| Formula | Symmetry | System | Theory | Volume [Å³/atom] | observed |
|---|---|---|---|---|---|
| MoZrN₂ | P3̄m1, No. 164 | - | PET-OMat-S (machine-learned potential) | 11 | - |
| W₆Ta | Fmmm, No. 69 | (010) in-plane biaxial strain of +2% | PBE | 17 | - |
| Er2CH2 | I-4m2 | - | PET-OMat-S (machine-learned potential) | 21 | - |
| tetragonal silicon disulfide | I4̄2d, No. 122 | (001) in-plane biaxial strain of -0.75% | PBE+D3(BJ) | 21 | unstrained SiS2 (I-42d): volume = 21.34 Å³/atom (diffraction) |